Computed values

Q: What does vdW-DF-C09 give for Hg2AsI in R3m?
A: The lowest zone-center optical phonon frequency (negative if imaginary) is 21.61 cm^-1.

Q: What does Stillinger-Weber (force field) give for CdHgSeTe in I-4m2?
A: The cell volume per atom is 31 Å³ per atom.

Q: What does PW91 give for Cu4Zr3Ge2 in P-62m (-1% uniaxial strain along [1-100])?
A: The mean density of states in a window of roughly ±0.2 eV centred on EF is 0.350 states/eV per atom.

Task: estimate the PBE result for rock-salt sodium fluoride in Fm-3m.
Answer: density 2.699 g/cc, average nearest-neighbor distance 2.346 Å, lattice constant a 4.693 Å and mean bond length between the F site and its 6 nearest neighbours 2.346 Å
In the lab, it shows a density of 2.79 g/cm³ (villiaumite, cubic) and a = 4.62 Å (298 K).

Q: What does LDA give for YAgO2 in P63/mmc (-1.5% biaxial strain in the (11-20) plane)?
A: The computed electronic band gap is 2.7 eV.

Q: What does PBE give for GeSi2 in I-4m2?
A: The lowest zone-center optical phonon frequency (negative if imaginary) is 98.28 cm^-1.

Q: What does PBEsol give for Zn2MgO3 in P-3m1?
A: The relative energy E_rel (reference: Cm structure) is 25.49 meV atom⁻¹.

Task: estimate the PET-OMAD-S+D3(BJ) (machine-learned potential) result for SnHfSSe3 in P3m1.
Answer: C44 15.26 GPa and ν (Hill average) 0.249

Q: What does MACE-MPA-0+D3(BJ) (machine-learned potential) give for In3GaSe4 in P3m1?
A: The E_f is -0.5 eV/atom.

Q: What does AM05 give for Zr3HfCN3 in Amm2 (-1.2% uniaxial strain along [001])?
A: The mean density of states in a window of roughly ±0.2 eV centred on EF is 0.257 states/eV per atom.

Q: What does PET-OMat-S (machine-learned potential) give for Al10MoW in P312?
A: The lowest zone-center optical phonon frequency (negative if imaginary) is 132.7 cm^-1.

Q: What does PBE give for Ag (silver) (-2% uniaxial strain along [001])?
A: The cell volume per atom is 18 Å³ per atom.
Experimentally, unstrained Ag (Fm-3m) has a volume of 16.87 Å³/atom (diffraction).

Task: estimate the PBEsol result for K5AuAs2 in P63/mmc (+1.6% biaxial strain in the (10-10) plane, other dimensions held) (remark: doubtful: the gap is so narrow that the bands may be inverted).
Answer: electron band mass 0.22 mₑ

Task: estimate the PBE result for GaIn3Sb4 in Cm.
Answer: E_f -0.1 eV/atom

Q: What does WC give for YGa3N4 in Cm?
A: The computed direct band gap is 1.670 eV.

Task: estimate the LAK result for Hf6FeTeS in P-6.
Answer: mean density of states in a window of roughly ±0.2 eV centred on EF 0.577 states/eV per atom

Q: What does PBE give for Zr2As3PS12 in Pm (+0.75% shear strain between [001] and [010])?
A: The electron band mass is 0.84 mₑ.

Q: What does PBE give for NbW2CN2 in P-6m2 (-1.6% biaxial strain in the (0001) plane)?
A: The mean density of states in a window of roughly ±0.2 eV centred on EF is 0.287 states/eV per atom.

Task: estimate the PBE result for Mg3FeB8 in Cmmm (+0.5% biaxial strain in the (001) plane).
Answer: net magnetization 0.1 μB per atom

Q: What does r2SCAN give for LaNbO4 (lanthanum niobate) in P-4m2 (remark: doubtful)?
A: The electron band mass is 0.73 mₑ.

Task: estimate the LDA result for TlCl (thallium chloride) in Pm-3m.
Answer: electron band mass 0.18 mₑ
Experimentally, TlCl (Pm-3m) has an electron mass of 0.56 m_e (CsCl structure, polaron mass, R point).

Q: What does PBEsol give for Ag10YK in P6/mmm (+0.8% uniaxial strain along [1-100])?
A: The mean density of states in a window of roughly ±0.4 eV centred on EF is 0.415 states/eV per atom, the elastic strain energy is 0.249 meV atom⁻¹ and the axial stress under uniaxial loading (tensile positive) is 0.527 GPa.

Q: What does PBE give for NbCuKN2 in P-4m2 (remark: doubtful: it includes the strain energy of another functional's geometry)?
A: The E_f is -0.3 eV/atom.

Task: estimate the GFN1-xTB (tight binding) result for Ru (ruthenium) (+0.75% biaxial strain in the (0001) plane).
Answer: cell volume per atom 14 Å³ per atom
Experiment gives unstrained Ru (P63/mmc) a volume of 13.55 Å³/atom (diffraction).

Task: estimate the PBE result for Al2In3As5 in Cm.
Answer: computed electronic band gap 0.3 eV

Task: estimate the PBE result for SnSiO4 in C2 (+3% uniaxial strain along [001]).
Answer: computed electronic band gap 2.5 eV

Task: estimate the rSCAN result for Pt (platinum) (at 5 GPa).
Answer: mean density of states in a window of roughly ±0.2 eV centred on EF 1.724 states/eV per atom and avg. Fermi velocity vF 4.295 10⁵ m/s

Q: What does PBE give for YLa in P-6m2 (at 4 GPa)?
A: The lowest zone-center optical phonon frequency (negative if imaginary) is 49.52 cm^-1.

Task: estimate the MACE-MPA-0 (machine-learned potential) result for Sn2GaCuO6 in R3.
Answer: B0 150 GPa

Q: What does PBE give for Al2PAs in P213?
A: The E_f is -0.4 eV/atom.

Q: What does PBEsol give for Ge3Hf3N8 in Pm (remark: doubtful)?
A: The E_f is -0.8 eV/atom.

Q: What does PBE give for CsTiCl3 (cesium titanium trichloride) in P63/mmc?
A: The lattice constant a is 7.641 Å, the lattice constant c is 5.656 Å, the density is 3.334 g/cc and the average nearest-neighbor distance is 2.750 Å.